{"compound": "SrCa2BiN", "space_group": "P4/mmm, No. 123", "method": "r²SCAN", "computed smallest direct band-gap energy Eg,dir [eV]": 0.51}
{"compound": "CrMoN2", "space_group": "Pmn21, No. 31", "method": "HSE06", "computed smallest direct band-gap energy Eg,dir [eV]": 0.24}
{"compound": "BaHfWO6", "space_group": "Pnnm, No. 58", "method": "r²SCAN", "computed smallest direct band-gap energy Eg,dir [eV]": 3.11}
{"compound": "Mn2SiO6", "space_group": "Pnnm, No. 58", "method": "HSE06", "computed smallest direct band-gap energy Eg,dir [eV]": 2.80, "ρ_calc [g/cc]": 5.00, "ΔE vs. competing phases [meV/atom]": 79}
{"compound": "CaGeTe2", "space_group": "Pm", "method": "HSE06", "computed smallest direct band-gap energy Eg,dir [eV]": 1.39}
{"compound": "PbHf3O8", "space_group": "P-42m", "method": "HSE06", "computed smallest direct band-gap energy Eg,dir [eV]": 3.37, "computed E_gap with SO coupling [eV]": 3.39}
{"compound": "La3TiO6", "space_group": "Cmc21, No. 36", "method": "r2SCAN+U", "computed smallest direct band-gap energy Eg,dir [eV]": 0.98}
{"compound": "fluorite-type SrCl2", "space_group": "Fm-3m", "method": "HSE06", "computed smallest direct band-gap energy Eg,dir [eV]": 6.82, "experimental value": "band gap = 7.5 eV"}
{"compound": "SrRu2S5", "space_group": "Cmc21, No. 36", "method": "r²SCAN", "computed smallest direct band-gap energy Eg,dir [eV]": 0.95}
{"compound": "Al5GeV3SiO16", "space_group": "P1, No. 1", "method": "HSE06", "computed smallest direct band-gap energy Eg,dir [eV]": 3.03, "ρ_calc [g/cc]": 4.54, "ΔE vs. competing phases [meV/atom]": 78}
{"compound": "ordered GaAs0.75P0.25", "space_group": "P-43m, No. 215", "method": "HSE06", "computed smallest direct band-gap energy Eg,dir [eV]": 1.67, "experimental value": "GaAs0.75P0.25 (alloy, F-43m): band gap = 1.72 eV (film, photoluminescence)"}
{"compound": "BaY2TiO6", "space_group": "Pc, No. 7", "method": "r²SCAN", "computed smallest direct band-gap energy Eg,dir [eV]": 3.69}
{"compound": "orthorhombic Bi2Se3", "space_group": "Pnma", "method": "HSE06", "computed smallest direct band-gap energy Eg,dir [eV]": 1.53, "experimental value": "Bi2Se3 (tetradymite type, R-3m): band gap = 0.28 eV"}
{"compound": "C30H10O2N10S12", "space_group": "P-1", "method": "HSE06+D3", "computed smallest direct band-gap energy Eg,dir [eV]": 1.09, "ρ_calc [g/cc]": 1.87, "ΔE vs. competing phases [meV/atom]": 303}
{"compound": "As8O21", "space_group": "C2, No. 5", "system": "treated as non-magnetic", "method": "r²SCAN", "computed smallest direct band-gap energy Eg,dir [eV]": 1.70}
{"compound": "Li2BeSiO4", "space_group": "I-4, No. 82", "method": "HSE06", "computed smallest direct band-gap energy Eg,dir [eV]": 8.53}